LaCuOSe (space group P4/nmm) by HSE06 hybrid DFT -> computed least direct gap 2.71 eV [observed: band gap = 2.8 eV (powder, diffuse reflectance absorption edge)]